At the DFT (PBE) level, the (010) surface of Hf2TiN3 in Immm (6.7 Å film) shows a vacuum work function of 2.4 eV.

At the DFT (PBEsol) level, tetragonal Cs4F2ICl in P4/m shows a volume per atom of 35 Å3/atom.

At the DFT-LDA level, an atomically thin sheet of trigonal Sc2Ge2S5 in P-3m1 (2 layers) shows an effective mass of electrons of 0.25 m_e.

At the MACE-MPA-0 (machine-learned potential) level, the (100) face of tetragonal AuCuBi in P4/nmm (10.5 Å film) shows a surface formation energy of 0.6 J/m^2.

According to r2SCAN meta-GGA, an As-for-Ge substitution (site 2 of 5) in orthorhombic SnGe7 in Amm2 (7.14% As) has a lattice parameter a of 4.131 Å, a lattice parameter b of 8.199 Å, a c-axis lattice parameter of 11.69 Å, a mean distance between the dopant and its 4 nearest neighbours of 2.553 Å and a change in average atomic volume of 1.649 %.

According to SevenNet-l3i5 (machine-learned potential), a N-for-C substitution in cubic TaC (1 in 16) has a substitutional energy of -0.8 eV.

At the DFT (PBE) level, the (001) surface of Ni3Al4 in C2/m (9.1 Å film) shows a mean nearest-neighbour distance of 2.397 Å, a slab thickness d between the centres of the outermost atoms of 7.471 Å and a minimum atomic pair distance r_min of 2.359 Å.

At the revPBE level, a neutral O interstitial in Ti2CN in R-3m (28-atom cell) shows a mean density of states in a window of roughly ±0.4 eV centred on E_F of 0.309 states/eV per atom.

According to SevenNet-0 (machine-learned potential), the (0001) surface of hexagonal diamond Si in P63/mmc (9.5 Å film, hydrogen-capped) has a γ (relative to bulk and molecular H2) of -0.059 J/m^2.

At the r2SCAN meta-GGA level, a Hf-for-Sn substitution in cubic Ba2SnTiO6 in Fm-3m (1 in 4) shows a computed largest energy gap near the Fermi level of 3.215 eV and a computed energy of the lowest unoccupied state relative to the highest occupied state of 3.215 eV.

At the DFT (PBEsol) level, a neutral vacant Ba site in tetragonal Ba2ZrNbO6 in P4/mmm (30-atom cell) shows a mean density of states in a window of roughly ±0.4 eV centred on E_F of 0.091 states/eV per atom.

At the DFT (PBEsol) level, the (001) face of monoclinic CoPdGe2 in P2_1 (4.9 Å film) shows a mean nearest-neighbour distance of 2.393 Å, a slab thickness d between the centres of the outermost atoms of 2.967 Å and a minimum atomic pair distance r_min of 2.388 Å.

At the DFT (PBE) level, orthorhombic HfMoP2 in Imm2 shows a mean density of states in a window of roughly ±0.2 eV centred on E_F of 0.201 states/eV per atom and a Fermi-surface average of v_F of 2.946 10⁵ m/s.

According to PET-MAD-S 1.6 (machine-learned potential), monoclinic TiGeSi in C2/c has a volume per atom of 15 Å3/atom.

According to r2SCAN meta-GGA, rhombohedral RbLuOS in R3m has a computed energy band gap of 2.6 eV.

According to r²SCAN+SOC, the (101) face of tetragonal Th2Al in I4/mcm (11.2 Å film) (remark: doubtful: it includes the strain energy of another functional's geometry) has a surface formation energy of 1.3 J/m^2.

At the DFT (PBEsol) level, spinel CdAl2O4 shows a formation energy of -2.5 eV atom⁻¹. Experiment gives it a formation enthalpy of -1917 kJ/mol (298 K, Kubaschewski's thermochemical tables).

At the DFT (PBEsol) level, the (111) face of face-centered cubic Pt (6.8 Å film) shows a surface formation energy of 1.9 J/m^2. As measured, Pt (Fm-3m) has a mean surface energy of 2.28 J/m² (polycrystal).

At the PET-MAD-S 1.6 (machine-learned potential) level, rhombohedral Li7Au2N3 in R-3m shows an elastic stiffness constant C44 of 25.48 GPa.

At the DFT (PBE) level, Sb substituting for Si (next to 2 Mo, 6 Si, 3 Ti and 1 W) in Ti2WMoSi4 in Pmm2 (25% Sb) shows a mean density of states in a window of roughly ±0.4 eV centred on E_F of 0.604 states/eV per atom.

According to r2SCAN meta-GGA, a Si-for-N substitution in hexagonal YN in P6_3/mmc (1 in 24) has a total magnetization of the cell of 1 μ_B and a largest on-site spin moment of 0.308 μ_B.

According to DFT (PBEsol), a Pb-for-Au substitution in rhombohedral AuSbTe2 in R3m (1 in 7) has a lattice parameter a of 4.164 Å, a c-axis lattice parameter of 21.71 Å, a mean distance between the dopant and its 6 nearest neighbours of 3.084 Å and a change in average atomic volume of 2.676 %.

According to r2SCAN meta-GGA, the (111) face of L12-ordered Fe3Pt (6.5 Å film) has a mean density of states in a window of roughly ±0.2 eV centred on E_F of 1.098 states/eV per atom, a spin polarization near the Fermi level of -79.18 % and a largest on-site spin moment of 3.111 μ_B.

At the PET-OMat-S (machine-learned potential) level, orthorhombic WMoSi4 in Pmmn shows a G_H of 159.8 GPa and a VRH-averaged elastic modulus E of 382.1 GPa.

According to HSE03, the (010) surface of GeSi2N4 in P21/m (5.9 Å film) has a computed energy band gap of 2.6 eV.

According to MACE-MPA-0+D3(BJ) (machine-learned potential), neutral interstitial Li in 2H-MoSe2 in P6_3/mmc (24-atom cell, Mo-rich) has an E_f of -1.3 eV.

At the r2SCAN meta-GGA level, neutral interstitial H in tetragonal Zn2TiO4 (28-atom cell, from the pure elements) shows an E_f of 1.3 eV.

At the DFT (PBE) level, the (110) face of body-centered cubic Ta (9.4 Å film) shows a surface formation energy of 2.3 J/m^2. Experimentally, Ta (Im-3m) has a mean surface energy of 2.5 J/m² (at the melting point).

At the DFT (PBEsol) level, rhombohedral Hf2CH in R-3m shows a mean density of states in a window of roughly ±0.2 eV centred on E_F of 0.484 states/eV per atom and a Fermi-surface average of v_F of 4.396 10⁵ m/s.

According to MACE-MPA-0+D3(BJ) (machine-learned potential), the (100) face of tetragonal ZrO2 in P4_2/nmc (9.0 Å film) has a surface formation energy of 1.6 J/m^2. In experiments on ZrO2 (tetragonal, P42/nmc), the mean surface energy is 0.9 J/m² (nanostructure, surface enthalpy, nanocrystalline samples, area from XRD crystallite size, oxide melt solution calorimetry).

According to DFT (PBE), a W-for-Ta substitution in tetragonal Pb2AlTaO6 in P4/mmm (1 in 4) (remark: doubtful) has a substitutional energy of 3.2 eV.

At the HSE03 level, the (100) surface of HfO2 in Pca21 (10.5 Å film) shows an electron affinity of 2.7 eV. In experiments on HfO2 (phase not stated), the electron affinity is 2.5 eV.